First-principles data

r2SCAN gives ZnPb5S5Te in Cm a theoretical energy band gap of 1.20 eV. r2SCAN+D3(BJ)-ATM predicts that Be2PN3 in Cmc21 ([001] axis strained uniaxially by -0.75%) has a theoretical energy band gap of 5.56 eV. HSE06 gives ordered Zr0.5Ti0.5S2 in Imma a theoretical energy band gap of 0.55 eV. N12 gives MgAl2B2O7 in R32 a theoretical energy band gap of 5.27 eV. r2SCAN+D3(BJ) predicts that ZrS2 (zirconium(IV) sulfide) in P63mc has a theoretical energy band gap of 1.29 eV. In the lab, ZrS2 (1T, P-3m1) shows a band gap of 1.68 eV. r2SCAN predicts that TaZrMo4 in F-43m has a theoretical energy band gap of 0.00 eV. AM05 predicts that NaRb2P in P63/mmc has a theoretical energy band gap of 0.41 eV. GLLB-SC predicts that Cd2CaCs2Se4 in C2/m ((010) plane strained biaxially by -2%) has a theoretical energy band gap of 3.07 eV. rVV10 predicts that SbP3O4F4 in P1 has a theoretical energy band gap of 3.24 eV. B1WC predicts that AgLa5S8 in F-43m has a theoretical energy band gap of 3.10 eV. HSE06 predicts that In3Ga2B2P7 in R3m has a theoretical energy band gap of 0.54 eV. r2SCAN+D4 gives In6NP4As in P3m1 (external pressure of 0.5 GPa) a theoretical energy band gap of 0.00 eV. r2SCAN gives BiY6O12 in R-3 ((11-20) plane strained biaxially by -1.5%) a theoretical energy band gap of 0.00 eV. HSE06 predicts that ZnMg2N2 in I4/mmm ([100] axis strained uniaxially by +2%) has a theoretical energy band gap of 1.25 eV. evGW0@r2SCAN gives AuMgRbSe2 in Cmme (at the lattice parameters of RbMgAuTe2) a theoretical energy band gap of 3.44 eV. vdW-DF3-opt1 gives Zn2Rb2PAs in P-6m2 a theoretical energy band gap of 0.38 eV. r2SCAN+rVV10 predicts that HgTe in F-43m (+1% uniaxial strain along [111]) has a theoretical energy band gap of 0.00 eV. Experimentally, unstrained HgTe (F-43m) has a band gap of 0.0 eV (300 K). r2SCAN0 predicts that MoNa3O3F3 in R3 has a theoretical energy band gap of 6.63 eV. HSE12s gives TaVWSi6 in Fmm2 a theoretical energy band gap of 0.00 eV. DD-RSH-CAM+SOC predicts that Nb2Cu4TlKS8 in Pm (under biaxial strain of +2% in the (100) plane, other dimensions fixed) has a theoretical energy band gap of 3.14 eV. HSE06 gives MgZnIn4O8 in F-43m a theoretical energy band gap of 3.23 eV. HSE06 gives ordered Mg0.25Zn0.75O in P-43m ([001] axis strained uniaxially by -1.5%) a theoretical energy band gap of 3.01 eV. Experiment gives Mg0.25Zn0.75O (alloy, wurtzite, P63mc) a band gap of 3.8 eV (film, 300 K, optical absorption). BLYP predicts that HfSiC2 in Pmc21 has a theoretical energy band gap of 0.38 eV. sX-LDA gives CuGeF6 in P-1 ((001) plane strained biaxially by -1.5%) a theoretical energy band gap of 7.65 eV. HISS predicts that Al2PtTi in Fm-3m has a theoretical energy band gap of 0.00 eV. HISS predicts that Nb3N in P-6m2 has a theoretical energy band gap of 0.00 eV. PBEsol+DMFT predicts that Au6Nb2Ta in R-3m (external pressure of 2 GPa) has a theoretical energy band gap of 0.00 eV. LDA gives W3Ta4 in P6/mmm a theoretical energy band gap of 0.00 eV. HSE06 gives GaZr4Si in I422 a theoretical energy band gap of 0.00 eV. HSE06 predicts that WTe2 (tungsten telluride) in R3m has a theoretical energy band gap of 1.39 eV. Experiment gives WTe2 (1T', 6-layer polytype) a band gap of 0.06 eV (quantum spin Hall monolayer on bilayer graphene/6H-SiC, scanning tunneling spectroscopy). HISS predicts that WMoSc2Mg2O8 in C2/m (external pressure of 15 GPa) (remark: not the ground state; doubtful) has a theoretical energy band gap of 2.44 eV. r2SCAN+rVV10 predicts that chalcopyrite SnCdSb2 ((100) plane strained biaxially by +2.4%) has a theoretical energy band gap of 0.00 eV.